crystal, symmetry, system, theory, remark, result, experiment
antifluorite Rb2Se, "Fm-3m, no. 225", at 1 GPa, HSE, -, theoretical minimum vertical band gap 3.330 eV, -
BaAu5, "P6/mmm, no. 191", -, r²SCAN, -, ρ(300 K) 28.8 μΩ cm, -
Ge2SiC, P-4m2, +3% biaxial strain in the (001) plane, GGA-PBEsol, -, transverse acoustic velocity vT in polycrystalline form 3.953 km/s; elastic Debye temperature θD 506.1 K, -
NiAs-type NiS, -, "ε_[1-100] = -0.8%, uniaxial", GGA-PBEsol, -, unit cell dimension a 3.390 Å; lattice parameter c 5.081 Å; density 5.921 g/cc; nearest-neighbor distance averaged over all atoms 2.329 Å; shortest Ni–neighbor distance in the first coordination shell 2.329 Å; first-shell Ni bond distance (max.) 2.540 Å, "unstrained NiS (NiAs type, P63/mmc): density 5.5 g/cm³; unstrained NiS (hexagonal, P63/mmc): a = 9.616 Å"
TiNbAlC, "P-6m2, no. 187", -, r²SCAN, -, electronic DOS in a window of about ±0.2 eV centered on the Fermi energy 0.335 states/eV per atom; G_VRH 123.3 GPa; VRH Young's modulus 297.7 GPa; c11 336.2 GPa; c12 91.25 GPa; c13 94.43 GPa, -
Sc2InN3, "I4/mmm, no. 139", "ε_[001] = -1.2%, uniaxial", GGA-PBEsol, -, mean atomic volume 11.6 Å³/atom, -
ZnHg3Te4, P-43m, -, mBJ, -, theoretical VBM–CBM gap 0.56 eV, -
ZrTaCN, "P3m1, no. 156", -, GGA-PBEsol, -, ρ(300 K) 18.9 μΩ cm, -
A15 Ta3Sn, -, -, GGA-PBE, -, electronic DOS in a window of about ±0.2 eV centered on the Fermi energy 1.160 states/eV per atom, -
TiGa2, "I4/mmm, no. 139", -, GGA-PBE, -, mean atomic volume 16.5 Å³/atom, -
zinc-blende AlP, "F-43m, no. 216", -, GFN1-xTB (tight binding), -, mean atomic volume 21.5 Å³/atom, -
GaSbBP3, "P3m1, no. 156", -, PET-OMAD-S (machine-learned potential), -, softest optical mode frequency at q = 0 (negative if unstable) 47.88 1/cm, -
L12 Ag3In, -, -, GGA-PBEsol, -, mean atomic volume 17.7 Å³/atom, volume 17.79 Å³/atom (diffraction)
NiCuAl2, "P4/mmm, no. 123", -, LDA, -, K0 174 GPa, -
LiIrGa2, "Fm-3m, no. 225", at 6 GPa, optB88-vdW, -, electronic DOS in a window of about ±0.2 eV centered on the Fermi energy 0.374 states/eV per atom; average vF 8.363 10⁵ m/s, -
ordered Ga0.5Al0.5As, "P3m1, no. 156", "ε_[0001] = +3.6%, uniaxial", PBE0, -, theoretical minimum vertical band gap 2.030 eV, -
rock-salt RbBr, -, at 3 GPa, GGA-PBE, without LO-TO splitting, highest Γ-point phonon frequency 111 1/cm, "RbBr (Fm-3m): highest zone-centre phonon 88 cm⁻¹ (film, far-infrared transmission)"
MoCo2Ag, "P4/mmm, no. 123", -, GGA-PBEsol, -, mean atomic volume 12.8 Å³/atom, -
gamma-TiAl, -, -, GGA-PBEsol, -, electronic DOS in a window of about ±0.2 eV centered on the Fermi energy 0.896 states/eV per atom; average vF 3.742 10⁵ m/s; polarization-averaged intraband plasma energy 4.928 eV; in-plane Drude plasma frequency 5.103 eV; c-axis unscreened plasma energy 4.559 eV; orientation-averaged ρλ product 8.637 10⁻¹⁶ Ω m², -
VZr2CN2, "P3m1, no. 156", -, GGA-PBE, -, theoretical VBM–CBM gap 0.00 eV, -
zinc-blende BP, -, -, PBE+D3, -, electron effective mass 0.31 m₀, "electron mass 0.67 m_e (zincblende, 300 K)"
vacancy-ordered double perovskite Cs2TiCl6, -, -0.8% equibiaxial strain in (001), GGA-PBEsol, -, theoretical VBM–CBM gap 2.19 eV, "Cs2TiCl6 (Fm-3m): optical gap 2.54 eV (film, optical absorption onset)"
AlIn2N2P, "I-4m2, no. 119", -, GGA-PBEsol, doubtful, electronic DOS in a window of about ±0.2 eV centered on the Fermi energy 0.043 states/eV per atom, -
TiAgAl2, I-4m2, -, GGA-PBEsol, -, orientation-averaged ρλ product 9.908 10⁻¹⁶ Ω m²; product of resistivity and electron mean free path in the ab plane 11.90 10⁻¹⁶ Ω m²; out-of-plane (c-axis) ρλ product 7.424 10⁻¹⁶ Ω m²; isotropic Poisson ratio (VRH) 0.296; longitudinal sound velocity vl (polycrystalline) 5.831 km/s; transverse acoustic velocity vT in polycrystalline form 3.137 km/s, -